Simulation summary

Calculations on GeAs$_{2}$Te$_{2}$Se$_{2}$ [R-3m, rhombohedral] with DFT-HSE06 yield a calculated bandgap of 0.75 eV.
With DFT-PBEsol, we obtain for Be$_{2}$Ir$_{2}$Ba [I4/mmm, tetragonal] a calculated bandgap of 0.00 eV.
With DFT-r2SCAN, we obtain for SiOS [P4$_{1}$, tetragonal] a calculated bandgap of 4.02 eV.
Calculations on TiTa3W9Ru2 [I4mm] with DFT-r2SCAN yield a calculated bandgap of 0.00 eV.
With DFT-HSE06, we obtain for WTiCu$_{6}$Te$_{8}$ [F-43m, cubic] a calculated bandgap of 1.23 eV.
Calculations on Sn$_{3}$Ga$_{8}$Te$_{17}$ [P4, tetragonal] with DFT-HSE06 yield a calculated bandgap of 1.07 eV.
With DD-RSH-CAM with spin-orbit coupling, we obtain for ZrAl$_{3}$ZnN$_{5}$ [R3m, rhombohedral] a calculated bandgap of 3.65 eV.
Calculations on ScBiO$_{4}$ [Cmmm, orthorhombic] with DD-r2SCANH with spin-orbit coupling yield a calculated bandgap of 2.33 eV.
Calculations on HfC$_{2}$N$_{4}$ [Pbcn, orthorhombic] with DD-r2SCANH with spin-orbit coupling yield a calculated bandgap of 4.82 eV.
With r2SCAN+rVV10, we obtain for GaNaSb$_{2}$ [P-42$_{1}$m, tetragonal] a calculated bandgap of 0.84 eV.
Calculations on PdMgO$_{3}$ [R-3, rhombohedral] with DFT-HSE06 yield a calculated bandgap of 3.35 eV.
Calculations on Cu$_{2}$GeO$_{3}$ [C2/m, monoclinic] with DFT-HSE06 yield a calculated bandgap of 1.52 eV.
With DFT-r2SCAN, we obtain for Bi$_{6}$Ba$_{8}$O$_{21}$ [P-1, triclinic] a calculated bandgap of 0.00 eV.
With DFT-HSE06, we obtain for Ta$_{3}$Y$_{2}$LaO$_{12}$ [C2/c, monoclinic] a calculated bandgap of 5.72 eV.
Calculations on CsBC5 [P-6m2] with G0W0 with spin-orbit coupling yield a calculated bandgap of 0.68 eV.
Calculations on Li$_{2}$Si$_{2}$O$_{5}$ [Ccc2, orthorhombic] with DFT-HSE06 yield a calculated bandgap of 7.13 eV.
With DFT-HSE06, we obtain for OsK$_{2}$F$_{6}$ [P-3m1, trigonal] a calculated bandgap of 2.27 eV.
With DFT-HSE06, we obtain for Be8EuAs2P4 [No. 71] a calculated bandgap of 0.21 eV.
Calculations on hexagonal YSF with DFT-HSE06 yield a calculated bandgap of 3.58 eV.
Calculations on SiO$_{2}$ [P-42$_{1}$m, tetragonal] with DFT-HSE06 yield a calculated bandgap of 7.34 eV. Measurements on SiO2 (phase not stated) find a band gap of 9.0 eV (indirect).
With DFT-HSE06, we obtain for MoW$_{3}$Hg$_{2}$Se$_{6}$S$_{2}$ [R-3m, rhombohedral] a calculated bandgap of 0.61 eV.
Calculations on Be$_{7}$SiN$_{6}$ [P-4m2, tetragonal] with DD-RSH-CAM yield a calculated bandgap of 5.45 eV.
Calculations on monoclinic NaSbS2 [C2/c] with G0W0 with spin-orbit coupling yield a calculated bandgap of 1.90 eV. Experimentally, it has a band gap of 1.73 eV (monoclinic, powder, 300 K, UV-Vis diffuse reflectance).
With G0W0 with spin-orbit coupling, we obtain for SnNa$_{4}$GeBr$_{2}$Cl$_{6}$ [Cm, monoclinic] a calculated bandgap of 3.47 eV.